Simulation summary

At the r²SCAN+U level, CaCr2(PO4)2 [P-1] shows a volume of 12.3 Å³/atom. In the lab, CaCr2(PO4)2 (C2/c) shows a volume of 12.50 Å³/atom (diffraction).